compound & symmetry & system & experiment & method & remark & result \\
\hline
TaNbO4 & Pmmm & - & - & SevenNet-0 (machine-learned potential) & - & isotropic shear modulus μ (Hill approximation) 69.46 GPa; VRH Young's modulus 188.5 GPa; ν$_{H}$ 0.357; longitudinal wave speed c$_{L}$ in a polycrystal 6.357 km s⁻¹; isotropic aggregate V$_{S}$ 3.001 km s⁻¹; Θ$_{D}$ (elastic) 437.6 K \\
ordered In$_{0.5}$Ga$_{0.5}$P & P3m1 & - & - & r²SCAN+rVV10 & - & formation enthalpy -0.4 eV per atom \\
GeSn3O4 & - & sheet & - & vdW-DF-cx & doubtful & E$_{vac}$ − E$_{CBM}$ 2.6 eV \\
Bi$_{3}$GaBr$_{3}$ & Pm$\bar{3}$m & - & - & SCAN & - & DOS within ~0.2 eV of E$_{F}$ 0.441 states/eV per atom \\
Pb$_{2}$SbVO$_{6}$ & Amm2 & - & - & LAK & - & DOS within ~0.2 eV of E$_{F}$ 0.271 states/eV per atom; spin polarization near E$_{F}$ 85.19 %; maximum atom-resolved spin moment 1.615 μB \\
M-type lutetium tantalate & - & - & - & SCAN & doubtful: it includes the strain energy of another functional's geometry & formation enthalpy -3.5 eV per atom \\
rock-salt SiC & Fm-3m & +3.6% uniaxial strain along [111] & unstrained SiC (3C (zinc blende), F-43m): highest zone-centre phonon = 797.5 cm⁻¹ (292 K, FTIR reflectance) & PET-OMat-S (machine-learned potential) & without LO-TO splitting & highest optical phonon frequency at Γ 352 cm⁻¹ \\
cubic perovskite BaGeO3 & Pm-3m & at 8 GPa & - & HSE & - & calculated band gap 0.9 eV \\
KSc$_{2}$TaO$_{6}$ & P4mm & - & - & MACE-MPA-0 (machine-learned potential) & - & lowest zone-center optical phonon frequency (negative if imaginary) -120.4 cm⁻¹ \\
Si$_{8}$C$_{5}$Ge$_{3}$ & Cm & uniaxially strained by +2.4% along [001] & - & r²SCAN & - & average volume per atom 14 A^3/atom \\
CoNi2WO6 & R3 & at 6 GPa & - & PBEsol+U & - & maximum atom-resolved spin moment 2.633 μB \\
PdAu3 & I4/mmm & -1.5% uniaxial strain along [001] & - & r²SCAN & - & DOS within ~0.2 eV of E$_{F}$ 0.289 states/eV per atom; mean Fermi speed 9.961 10⁵ m/s; E(ε) − E(0) 0.349 meV atom⁻¹; axial stress under uniaxial loading (tensile positive) -0.518 GPa \\
SnO$_{2}$ (tin dioxide) & C222$_{1}$ & - & SnO2 (P42/mnm): electron mass = 0.3 m_e (density-of-states) & GGA-PBE & - & effective mass of electrons 0.48 m_e \\
2H-aluminum nitride & - & - & static permittivity = 8.5 (wurtzite, 300 K) & RPBE+D4 & - & total (electronic + ionic) dielectric constant 8 \\
Lu$_{2}$CoRu$_{5}$B$_{4}$ & Cmmm & - & - & GGA-PBEsol & - & average volume per atom 12 A^3/atom \\
PtCoPd & I4mm & - & - & GGA-PBE & - & total magnetic moment per atom 0.9 μB/atom \\
In$_{2}$SbBi & P4mm & P = 6 GPa & - & PBE+D3(BJ) & - & DOS(E$_{F}$) 0.382 states/eV per atom \\
AgSbSeTe & P3m1 & (0001) plane strained biaxially by -1% & - & HSE06@PBE & - & calculated band gap 0.6 eV \\
NiZnAl2 & P21/m & +1% biaxial strain in the (010) plane & - & GGA-PBE & - & a 6.309 Å; lattice constant b 2.889 Å; cell parameter along the c axis 6.366 Å; crystallographic density D$_{x}$ 5.109 g cm⁻³; average nearest-neighbor distance 2.486 Å; minimum first-shell distance around Ni 2.435 Å \\
ordered Hf$_{0.5}$Zr$_{0.5}$SiO$_{4}$ & I$\bar{4}$m2 & (001) plane strained biaxially by +4.5% & - & GGA-PBEsol & - & strain perpendicular to the (001) plane -2.341 % \\
CaAgAs & P63/mmc & - & - & MACE-MPA-0 (machine-learned potential) & - & bulk modulus 51 GPa \\
YB$_{2}$ (yttrium diboride) & P6/mmm & cell parameters taken from MgB$_{2}$ & - & GGA-PBE & - & average nearest-neighbor distance 2.016 Å; mean bond length between the Y site and its 12 nearest neighbours 2.501 Å \\
ordered RbCaAs$_{0.5}$Sb$_{0.5}$ & P4mm & - & - & r²SCAN & doubtful: it includes the strain energy of another functional's geometry & formation enthalpy -1.0 eV per atom \\
BaSnTi$_{2}$O$_{6}$ & Pmm2 & - & - & GGA-PBEsol & - & total (electronic + ionic) dielectric constant 44 \\
LiMg2Ag & Fm-3m & +1.5% uniaxial strain along [111] & - & r²SCAN & - & DOS within ~0.2 eV of E$_{F}$ 0.322 states/eV per atom; mean Fermi speed 10.92 10⁵ m/s; E(ε) − E(0) 1.011 meV atom⁻¹; axial stress under uniaxial loading (tensile positive) 1.345 GPa \\
AuCu$_{3}$Ge$_{4}$ & P2/m & - & - & PET-OMat-S (machine-learned potential) & - & average volume per atom 17 A^3/atom \\
CoAg & P$\bar{6}$m2 & ferromagnetic (10$\bar{1}$1) planes stacked antiferromagnetically & - & GGA-PBEsol & - & crystallographic density D$_{x}$ 10.11 g cm⁻³; average nearest-neighbor distance 2.617 Å \\
orthorhombic YBa$_{2}$Cu$_{3}$O$_{7}$ & - & (001) plane strained biaxially by -0.5% & - & r²SCAN & - & d$_{max}$ from O to its first coordination shell 1.946 Å; strain perpendicular to the (001) plane 0.465 % \\
Pb$_{2}$RuNbO$_{6}$ & P4/mbm & - & - & GGA-PBEsol & doubtful: it includes the strain energy of another functional's geometry & energy relative to the I4/m ordering 16.17 meV atom⁻¹ \\
ordered LiTa$_{0.5}$Nb$_{0.5}$O$_{3}$ & R$\bar{3}$ & uniaxially strained by +1% along [11$\bar{2}$0] & - & MACE-MPA-0 (machine-learned potential) & - & E(ε) − E(0) 0.748 meV atom⁻¹; axial stress under uniaxial loading (tensile positive) 2.184 GPa \\
ordered InTe$_{0.125}$S$_{0.125}$Se$_{0.75}$ & Cm & (100) plane strained biaxially by -1.6% & - & PBE+D3(BJ) & - & effective mass of electrons 0.09 m_e \\
TaSi$_{5}$C$_{5}$Sn & P3m1 & - & - & rSCAN & - & DOS within ~0.4 eV of E$_{F}$ 0.254 states/eV per atom \\